DFT results

According to LDA, ordered Si0.5Ge0.5 (#40) (+4.5% shear strain between [001] and [010]) (remark: without LO-TO splitting) has a top zone-centre optical mode of 488 cm-1. As measured, Si0.5Ge0.5 (diamond-type random alloy, Fd-3m) has a highest zone-centre phonon of 490 cm⁻¹ (film, 300 K, Raman scattering).

According to LDA, CrSe2 (P63/mmc) (+2% biaxial strain in the (0001) plane, other dimensions held) (remark: without LO-TO splitting) has a top zone-centre optical mode of 406 cm-1.

According to PBE, B2NP (#156) (remark: without LO-TO splitting) has a top zone-centre optical mode of 953 cm-1.

At the PBEsol level, 2H-zinc monosulfide (+0.75% uniaxial strain along [0001]) (remark: without LO-TO splitting) shows a top zone-centre optical mode of 333 cm-1. When unstrained ZnS (F-43m) is measured, the highest zone-centre phonon is 277.5 cm⁻¹ (16 K, Raman scattering).

According to GFN1-xTB (tight binding), WTi3SSe7 (#156) (remark: doubtful: it relaxed to a cell whose proportions differ from the given one's by over 8%; without LO-TO splitting) has a top zone-centre optical mode of 313 cm-1.

According to PET-OMAD-S+D3(BJ) (machine-learned potential), Sb2Se2Te (#166) (remark: without LO-TO splitting) has a top zone-centre optical mode of 186 cm-1.

At the PET-MAD-S 1.6 (machine-learned potential) level, a nanosheet of BiSbSe3 (-1% biaxial strain in its plane) (remark: without LO-TO splitting) shows a top zone-centre optical mode of 205 cm-1.

According to PET-OMAD-S (machine-learned potential), ZrHf2N4 (R3m) (remark: without LO-TO splitting) has a top zone-centre optical mode of 796 cm-1.

At the PET-MAD-S 1.6 (machine-learned potential) level, indium(II) selenide (#58) (on the lattice of InS) (remark: without LO-TO splitting) shows a top zone-centre optical mode of 253 cm-1. In experiments on unstrained InSe (γ (3R), R3m), the highest zone-centre phonon is 225 cm⁻¹ (single crystal, A1 nonpolar mode, Raman scattering).

According to PET-OMAD-S+D3(BJ) (machine-learned potential), 3R-WS2 (R3m) (at 1.5 GPa) (remark: without LO-TO splitting) has a top zone-centre optical mode of 440 cm-1. In the lab, WS2 (P63/mmc) at ambient pressure shows a highest zone-centre phonon of 438.3 cm⁻¹ (powder, 300 K, infrared reflectance).

According to PBEsol, CuAu-I ordered GaInAs2 (P-4m2) (remark: without LO-TO splitting) has a top zone-centre optical mode of 237 cm-1.

At the PBEsol level, tungstia (#129) (remark: without LO-TO splitting) shows a top zone-centre optical mode of 1036 cm-1.

At the PBE level, potassium tetrafluoroindate (#119) (on the lattice of KGaF4) (remark: without LO-TO splitting) shows a top zone-centre optical mode of 526 cm-1.

At the PET-OMat-S+D3(BJ) (machine-learned potential) level, InTaC2 (P63mc) (on the lattice of InVC2) (remark: without LO-TO splitting) shows a top zone-centre optical mode of 891 cm-1.

According to PBEsol, ScCuOTe (#25) (remark: without LO-TO splitting) has a top zone-centre optical mode of 437 cm-1.

At the Stillinger-Weber (force field) level, Cd6S3SeTe2 (#156) (remark: without LO-TO splitting) shows a top zone-centre optical mode of 361 cm-1.